DFT results

PBEsol predicts that rhombohedral Al7PAs2Sb4 (R3m) (under an applied pressure of 2 GPa) has a m_e* of 0.16 m₀.
TASK gives cubic HfSrGe2O6 (F-43m) (same cell size and shape as SrHfPb2O6) (remark: doubtful) a hole effective mass m_h* harmonically averaged over directions of 1.496 m₀.
HSE06 predicts that rhombohedral Ni3CoSrO8 (R-3m) has a net magnetization of 0.08 μ_B/atom.
WC predicts that tetragonal CsO2 (+1.2% equibiaxial strain in (001)) has a Fermi velocity averaged over the Fermi surface of 0.940 10⁵ m/s.
r2SCAN gives orthorhombic InSb (Cmcm) ([010]–[100] shear strain: +1.5%) a DOS within ~0.4 eV of E_F of 0.379 states/eV per atom and a σ_shear of 0.343 GPa.
PBEsol gives monoclinic H8NC3Cl (P2_1/c) (uniaxial [010] strain of +1.2%) a mean atomic volume of 9.4 Å³ per atom. In experiments on unstrained H8NC3Cl (P21/c), the volume is 9.43 Å³/atom (293 K, diffraction).
PBEsol predicts that hexagonal GaCuU (P-62m) has a mean atomic volume of 17.2 Å³ per atom.
SevenNet-0 (machine-learned potential) predicts that In2GaAlO6 (Cm) has a min. optical phonon freq. at Γ (imag. as negative) of 67.68 cm⁻¹.
r2SCAN predicts that tetragonal Tl2Fe3Ti (P4/mmm) (remark: doubtful) has a DOS within ~0.2 eV of E_F of 0.525 states/eV per atom, a spin polarization near the Fermi level of -32.75 % and a maximum local spin moment of 3.088 μB.
LDA predicts that trigonal ordered In0.5Sc0.5N (P-3m1) (ordered P-3m1 structure with 25% unlike-atom pairs) (remark: doubtful: it includes the strain energy of another functional's geometry) has a total energy with respect to the P-3m1 configuration with 50% unlike-atom pairs of -9.472 meV atom⁻¹.
HSE12 predicts that triclinic C16H4F6P2Se2 (P-1) (under an applied pressure of 6 GPa) has a theoretical band gap E_g of 1.56 eV.
PBEsol predicts that NaBaTiBiO6 (F-43m) has a Hill shear modulus of 80.01 GPa, a Young's modulus E in the Hill approximation of 203.4 GPa, a stiffness matrix element C11 of 292.3 GPa, a stiffness matrix element C12 of 76.26 GPa and a stiffness matrix element C44 of 65.34 GPa.
r2SCAN gives Hg2SnGeP4 (I-4) a crystal density of 6.223 g cm⁻³, an avg. NN distance r_NN of 2.421 Å, a unit-cell edge length a of 5.819 Å, a unit cell dimension c of 11.29 Å and a mean bond length between the Hg site and its 4 nearest neighbours of 2.563 Å.
HSE06 predicts that cubic TiBa3O5 (P-43m) has a mean atomic volume of 19.5 Å³ per atom.
HSE06 predicts that rhombohedral BiTi2As (R-3m) has a heat of formation of -0.56 eV/atom.
PBEsol predicts that ilmenite-type TiNiO3 has a hole effective mass m_h* harmonically averaged over directions of 1.602 m₀ and a maximum local spin moment of 1.485 μB. Experimentally, it has an ordered moment of 2.25 μB (ilmenite, for Ni).
MACE-MPA-0 (machine-learned potential) gives hexagonal GaMn3 a mean atomic volume of 12.5 Å³ per atom.
HISS predicts that SrRh2S6 (P-31m) has a theoretical band gap E_g of 0.00 eV.
PBEsol predicts that monoclinic Au3Ir4Fe2 (C2/m) has a net magnetization of 0.73 μ_B/atom.
r2SCAN+SOC gives tetragonal PbCu2Hf2SiAs2 (P-4m2) a mean atomic volume of 17.3 Å³ per atom.
WC predicts that WTiSiC3 (P3m1) has a DOS within ~0.2 eV of E_F of 0.380 states/eV per atom.
r2SCAN+D3(BJ) predicts that hexagonal SbSeBr (P6_3mc) has a Hill shear modulus of 13.08 GPa, a Young's modulus E in the Hill approximation of 33.25 GPa, a stiffness matrix element C11 of 59.66 GPa, a stiffness matrix element C12 of 23.37 GPa and a stiffness matrix element C13 of 11.29 GPa.
LDA gives V4InC2As (P-6m2) a DOS within ~0.2 eV of E_F of 0.649 states/eV per atom.
SevenNet-l3i5 (machine-learned potential) gives Ba3In4O9 (R32) a stiffness matrix element C44 of 24.91 GPa, a Poisson's ratio ν_H in the Hill approximation of 0.325, an isotropic aggregate V_P of 4.930 km/s, a transverse wave speed c_T in a polycrystalline solid of 2.512 km/s and a Debye temperature from elastic constants of 331.8 K.